{"formula": "ZnCrF4", "sg": "P-1", "xc": "r2SCAN+U", "V/N [Å³/atom]": 14.1}
{"formula": "Fe4ZrO8", "sg": "C2", "xc": "r²SCAN", "rigidity modulus [GPa]": 67, "Young's modulus [GPa]": 172}
{"formula": "LiNbO3-type FeScO3", "sg": "R3c", "xc": "HSE", "HSE06 mean altermagnetic band splitting [eV]": 0.033}
{"formula": "AlTi3N5", "sg": "P-1", "xc": "r²SCAN", "net magnetization [μB/atom]": 0.00}
{"formula": "TiF4", "sg": "P63/m", "xc": "r2SCAN+U+rVV10", "V/N [Å³/atom]": 14.5}
{"formula": "LaCoHf2N4", "sg": "P2/c", "case": "no spin", "xc": "r²SCAN", "V/N [Å³/atom]": 12.6}
{"formula": "trigonal Mg3As2", "xc": "r²SCAN", "density [g/cm^3]": 3.49, "signed distance to the hull of all other phases (positive above) [meV per atom]": 31, "cohesive energy (E_coh) [eV/atom]": 2.94, "experiment": "Mg3As2 (phase not stated): density 3.15 g/cm³ (298 K)"}
{"formula": "TaCO4", "sg": "P1", "xc": "r2SCAN+rVV10", "calculated Eg [eV]": 0.00}
{"formula": "SrTa3O6", "sg": "Immm", "xc": "r2SCANh", "calculated Eg [eV]": 0.21}
{"formula": "VPdCuP2", "sg": "Pmm2", "xc": "r2SCAN+rVV10", "ΔHf [eV/atom]": -0.40}
{"formula": "Sc2ZrO5", "sg": "P31m", "xc": "r²SCAN", "ΔHf [eV/atom]": -3.75}
{"formula": "FeScGeSe5", "sg": "Cmce", "xc": "r2SCAN+rVV10", "V/N [Å³/atom]": 26.1}
{"formula": "Na4WO5", "sg": "C2/m", "xc": "r²SCAN", "incompressibility [GPa]": 70}
{"formula": "Mn2FeP", "sg": "Pmmm", "xc": "r²SCAN", "incompressibility [GPa]": 106}
{"formula": "BaNi2SiO6", "sg": "P21/m", "xc": "r2SCAN+U", "V/N [Å³/atom]": 13.0}
{"formula": "LiBa4MnWTeO12", "sg": "P3m1", "xc": "r2SCAN+U", "calculated Eg [eV]": 1.83}
{"formula": "Th3Ga2P2", "sg": "R-3m", "xc": "r²SCAN", "V/N [Å³/atom]": 24.0}
{"formula": "Ca3SiO5", "sg": "P63mc", "xc": "r²SCAN", "V/N [Å³/atom]": 13.6, "experiment": "Ca3SiO5 (Cm): volume 13.36 Å³/atom (diffraction)"}
{"formula": "Ti4O7", "sg": "P1", "xc": "r2SCAN+U", "density [g/cm^3]": 4.26, "signed distance to the hull of all other phases (positive above) [meV per atom]": 4, "experiment": "Ti4O7 (triclinic, P-1): density 4.32 g/cm³ (X-ray density)"}
{"formula": "MoN", "sg": "Pnma", "case": "NSP calculation", "xc": "r²SCAN", "ΔHf [eV/atom]": -0.52, "experiment": "MoN (phase not stated): formation enthalpy -17 kcal/mol, or -0.369 eV/atom"}
{"formula": "Hf6FeAl2", "sg": "P-62m", "xc": "r²SCAN", "incompressibility [GPa]": 117}
{"formula": "Pt4CuSb3", "sg": "C2", "xc": "r2SCAN+rVV10", "density [g/cm^3]": 12.71, "signed distance to the hull of all other phases (positive above) [meV per atom]": 90, "cohesive energy (E_coh) [eV/atom]": 4.91, "DOS(EF) [per eV per atom]": 0.40}
{"formula": "NaCl-type MgPo", "xc": "r²SCAN", "net magnetization [μB/atom]": 0.00}
{"formula": "CrNbO5", "sg": "P-1", "xc": "r2SCAN+U+rVV10", "site magnetic moment (max.) [μB]": 0.87, "magnetization [T]": 0.00, "energy gain of the FM state over the most stable alternative spin configuration [meV per magnetic atom]": -4}
{"formula": "Na2BaMgI6", "sg": "R3", "xc": "r²SCAN", "V/N [Å³/atom]": 40.5}
{"formula": "MoSbO4", "sg": "Pna21", "xc": "r2SCAN+U", "density [g/cm^3]": 5.77, "signed distance to the hull of all other phases (positive above) [meV per atom]": 41}
{"formula": "Li2IrTeSe5", "sg": "P21/c", "xc": "HSE", "density [g/cm^3]": 6.23}
{"formula": "YCoHfN3", "sg": "Pnma", "xc": "r²SCAN", "remark": "the magnetic order is undecided", "magnetization [T]": 0.17, "spin polarization ratio at the Fermi energy (absolute value) [%]": 84, "energy gain of the FM state over the most stable alternative spin configuration [meV per magnetic atom]": 1}
{"formula": "La2FeRhTe6", "sg": "Cmcm", "xc": "r2SCAN+rVV10", "net magnetization [μB/atom]": 0.37}
{"formula": "Ti3Mn", "sg": "Pm-3n", "xc": "r²SCAN", "calculated Eg [eV]": 0.00}
{"formula": "Ga2O3", "sg": "C2/m", "xc": "r²SCAN", "V/N [Å³/atom]": 13.0}
{"formula": "Mo3Ge2", "sg": "P4132", "xc": "r²SCAN", "net magnetization [μB/atom]": 0.00}